CaLiNaBr4 (Cm, No. 8) / PET-OMat-S (machine-learned potential) / volume per atom: 30.6 Å3/atom
NbTi5CN5 (P3m1, No. 156), neutral C_{N} (site 1 of 5), 48-atom cell, chemical potentials of the pure elements / HSE (remark: doubtful: it includes the strain energy of another functional's geometry) / defect formation energy: 1.34 eV
AlGa5InSb7 (Cm, No. 8), neutral Sb_{Ga} (site 4 of 5), 28-atom cell, chemical potentials of the pure elements / PET-OMat-S (machine-learned potential) / defect formation energy: 1.50 eV
ordered Ta1.5Nb0.5VC3 (P3m1, No. 156), neutral v_{C} (site 4 of 6), 48-atom simulation cell / GGA-PBEsol / electronic density of states near the Fermi level (within about 0.4 eV): 0.414 states/eV per atom
Mo3Ta4 (C2/m, No. 12) / LDA / calculated band-gap energy: 0.00 eV
YNbN2 (Pnma) / HSE / electronic density of states near the Fermi level (within about 0.4 eV): 0.200 states/eV per atom
AlPt2MgBa (I-4m2, No. 119), (100) slab, 8.6-Å-thick slab / MVS / work function: 3.26 eV
Ga9Co2Ba (P6/mmm, No. 191), neutral V_{Ga} (2-fold site), 24-atom cell, chemical potentials of the pure elements / r²SCAN / defect formation energy: 1.85 eV
RuLiO3 (R3c, No. 161), (11-20) slab, 10.0-Å-thick slab / rev-vdW-DF2 / electronic density of states near the Fermi level (within about 0.2 eV): 0.516 states/eV per atom
GaP (gallium(III) phosphide) (R-3m, No. 166) / r²SCAN / volume per atom: 20.3 Å3/atom; vs experiment: GaP (F-43m): volume = 20.24 Å³/atom (diffraction)
Pt6CaB2 (P6/mmm, No. 191) / PET-OMat-S (machine-learned potential) (remark: without LO-TO splitting) / highest optical phonon frequency at Γ: 620 cm^-1
SnMgO2 (Ama2, No. 40), (100) slab, 14.5-Å-thick slab / r²SCAN+rVV10 / E_vac − E_CBM: 2.36 eV
Sc3Ir2NiSn3 (P31m), neutral Sc-on-Ir antisite, 27-atom cell / GGA-PBEsol / electronic density of states near the Fermi level (within about 0.4 eV): 0.435 states/eV per atom
Nb3Si5C8 (P3m1, No. 156) / MS0 / electronic density of states near the Fermi level (within about 0.4 eV): 0.317 states/eV per atom
GaZnSc2 (Fm-3m, No. 225) / HISS / electronic density of states near the Fermi level (within about 0.2 eV): 0.451 states/eV per atom / avg. Fermi velocity v_F: 4.953 10⁵ m/s
NiPtIr2La6 (R3, No. 146), Au_{Pt}, substituted fraction x = 1/4 / GGA-PBEsol / substitution energy E_sub: 0.82 eV